DFT results

According to r²SCAN-L, SrZnTi2N4 (space group P4mm) has a volume of 13 Å³/atom. According to SCAN, HgInTeI (space group P3m1) (+0.8% isotropic strain within the (0001) plane) has a calculated band gap of 0.9 eV. According to PBEsol, NbNi (space group Pmma) has a volume of 14 Å³/atom. At the HSE06 level, ordered Sr0.75Ca0.25O (space group Cmmm) shows a calculated smallest direct gap of 4.824 eV. At the optB86b-vdW level, LiNbFeSn (space group F-43m) shows a calculated band gap of 0.6 eV. According to SevenNet-0 (machine-learned potential), Sb (space group P4/mmm) has a volume of 30 Å³/atom. When Sb (R-3m) is measured, the volume is 29.99 Å³/atom (78 K, diffraction). At the TPSS level, Rb2ZnPo2 (space group Ibam) shows a calculated band gap of 1.5 eV. According to HSE06, Na3AlF6 (space group I4/mmm) (external pressure of 10 GPa) has a calculated smallest direct gap of 7.831 eV. At the vdW-DF level, NbPt2 (space group Fd-3m) shows a density of states within about 0.2 eV of the Fermi level of 1.344 states/eV per atom, a shear modulus (Hill average) of 97.05 GPa, a Young's modulus (Hill average) of 253.2 GPa, an elastic constant C11 of 308.2 GPa, an elastic constant C12 of 169.2 GPa and an elastic constant C44 of 121.4 GPa. According to HSE06, LiPtPd2 (space group P4/mmm) (with the lattice vectors of MgPtPd2) has a calculated band gap of 0.0 eV. According to r²SCAN+D3(BJ), SiSe2 (space group Ibam) (uniaxial [100] strain of -0.75%) (remark: doubtful: it relaxed to a cell whose proportions differ from the given one's by over 8%) has a volume of 28 Å³/atom. As measured, unstrained SiSe2 (Ibam) has a volume of 28.28 Å³/atom (diffraction). At the PET-OMat-S (machine-learned potential) level, WNi7 (space group P-6m2) shows a shear modulus (Hill average) of 86.20 GPa, a Young's modulus (Hill average) of 228.8 GPa, an elastic constant C11 of 353.9 GPa, an elastic constant C12 of 177.1 GPa, an elastic constant C13 of 133.0 GPa and an elastic constant C33 of 388.1 GPa. According to MACE-MPA-0 (machine-learned potential), Ni8Mg (space group I4/mmm) (remark: without LO-TO splitting) has a highest zone-center phonon of 316 cm-1. At the HSE06 level, Li8TeSe3O16 (space group P2) shows a formation energy of -1.4 eV/atom. At the MACE-MPA-0 (machine-learned potential) level, RhCoNi2Ag2 (space group Cm) (remark: without LO-TO splitting) shows a highest zone-center phonon of 244 cm-1. At the r2SCAN level, VNbWRu3 (space group P4mm) (-1.6% isotropic strain within the (001) plane) shows a lattice constant a of 2.870 Å, a lattice constant c of 10.58 Å, a density of 12.01 g/cm³, a mean distance to the nearest neighbour of 2.621 Å, a shortest distance from Ru to its first shell of neighbours of 2.496 Å and a longest distance from Ru to its first shell of neighbours of 2.991 Å. At the SCAN level, NiAgCu2 (space group P2/m) shows a volume of 12 Å³/atom. According to r2SCAN, AuSn (space group Immm) (remark: doubtful: it relaxed to a cell whose proportions differ from the given one's by over 8%) has a calculated band gap of 0.0 eV. In the lab, AuSn (B8_1, P63/mmc) shows a band gap of 0 eV (a metal, no gap). At the BEEF-vdW level, ordered Sn0.5Si0.5Pb6 (space group R3m) shows a density of states within about 0.4 eV of the Fermi level of 0.306 states/eV per atom. According to rVV10, FeTeMoO6 (space group P2_12_12) (remark: not the ground state) has a volume of 13 Å³/atom. At the r2SCAN level, Hf2AuAs4 (space group P-4m2) shows a density of 10.52 g/cm³, a mean distance to the nearest neighbour of 2.666 Å, a lattice constant a of 3.743 Å, a lattice constant c of 9.617 Å and a mean distance from the Au site to its 4 nearest neighbours of 2.591 Å. At the r2SCAN level, RuCoPbO6 (space group P312) (uniaxial [0001] strain of -2.25%) shows a density of states within about 0.2 eV of the Fermi level of 0.323 states/eV per atom, a spin polarisation near the Fermi level of 71.08 % and a largest spin moment on one atom of 1.165 μB. According to PBEsol, wolframite-type ScTaO4 (ε = +2.4% along [010], all other strain components zero) (remark: doubtful) has an electron effective mass of 3.62 m_e. At the PBEsol level, Na5HCl4 (space group I4/mmm) (remark: without LO-TO splitting) shows a highest zone-center phonon of 716 cm-1.